YWN3 [R3c] | HSE | calculated min. direct gap 2.603 eV
α-Zn2V2O7, ε_biax = +2% in the (001) plane | r²SCAN | calculated min. direct gap 2.971 eV
TeO2 [Ima2] | HSE | calculated min. direct gap 3.829 eV [experiment: TeO2 (alpha-TeO2 (paratellurite), P41212): smallest direct gap 3.79 eV (powder, diffuse reflectance spectroscopy)]
CdI2-type SnSe2, shear strain of +4.5% between the [11-20] and [1-100] directions | rMS-RPBEl | calculated min. direct gap 1.389 eV [experiment: unstrained SnSe2 (CdI2 type, P-3m1): smallest direct gap 1.97 eV (single crystal, 77 K, allowed direct transitions, optical absorption edge)]
KAuH2 [R-3m] | DSH | calculated min. direct gap 5.655 eV
GaAl3As4 [P-43m] | GW (G0W0 from r2SCAN) | calculated min. direct gap 2.041 eV [experiment: Ga0.25Al0.75As (alloy, F-43m): smallest direct gap 2.42 eV (300 K, Schottky barrier photoresponse)]
SrMgOTe [P6_3mc] | HISS | calculated min. direct gap 3.488 eV | hole effective mass (harmonic mean over directions) 0.461 m0 | polycrystalline shear modulus in the Voigt-Reuss-Hill approximation 25.77 GPa | isotropic Young's modulus in the Voigt–Reuss–Hill (VRH) scheme 65.78 GPa | elastic modulus C11 85.12 GPa | elastic modulus C12 36.49 GPa
SnSi3 [P-4m2], uniaxial strain ∥ [100]: +3%, transverse dimensions constant | LMBJ | calculated min. direct gap 0.737 eV
Al4GaN5 [Immm] | revPBE0+SOC | calculated min. direct gap 5.668 eV
CdHgZn2S4 [P-42m], shear strain of +1.8% between the [110] and [001] directions | r²SCAN | calculated min. direct gap 1.359 eV
Ga2AlP3 [I-4m2], ε_biax = +1% in the (001) plane | HSE | calculated min. direct gap 2.378 eV
Al8As5Sb3 [R3m] | HSE | calculated min. direct gap 1.314 eV
In3Al2P5 [I-4m2] | HSE | calculated min. direct gap 2.027 eV [experiment: In3Al2P5 (alloy, P63mc): band gap 2.23 eV (nanostructure, 300 K, photoluminescence)]
CsYS2 [R3m] | DD-RSH-CAM | calculated min. direct gap 4.376 eV
rhombohedral KNbO3 [R3m] | GLLB-SC | calculated min. direct gap 5.279 eV
B2PN [P-4m2] | LDA (VWN) | calculated min. direct gap 0.476 eV
sphalerite-type CdSe, ε_biax = -3% in the (111) plane | HSE | calculated min. direct gap 1.446 eV [experiment: unstrained CdSe (zincblende, F-43m): band gap 1.7 eV (300 K)]
AsAt3 [R-3], at 1.5 GPa | GGA-PBEsol | calculated min. direct gap 1.459 eV
Ag2CuSbO4 [P1], same cell size and shape as Ag2CuAsO4 | HSE (remark: doubtful) | calculated min. direct gap 1.040 eV
NaRhTe2 [P-3m1] | GGA-PBEsol (remark: doubtful: the gap is so narrow that the bands may be crossed or inverted) | calculated min. direct gap 0.421 eV
Hf4GeSn3 [P-43m] | HSE | calculated min. direct gap 0.375 eV | hole effective mass (harmonic mean over directions) 0.358 m0 | elastic modulus C11 52.30 GPa | elastic modulus C12 56.78 GPa | elastic modulus C44 1.74 GPa
LaNbO4 [P2/c], same cell size and shape as LuNbO4 | HSE | calculated min. direct gap 5.439 eV [experiment: unstrained LaNbO4 (monoclinic fergusonite, C2/c): band gap 4.35 eV (powder, UV-vis diffuse reflectance)]
alpha-PbO [P4/nmm], uniaxial strain ∥ [100]: +1.6%, transverse dimensions constant | HSE | calculated min. direct gap 3.188 eV [experiment: unstrained PbO (P4/nmm): smallest direct gap 2.84 eV (300 K, optical absorption)]
RbY2InS4 [P-6m2], (11-20) in-plane biaxial strain of +2%, no out-of-plane cell relaxation | HSE | calculated min. direct gap 3.058 eV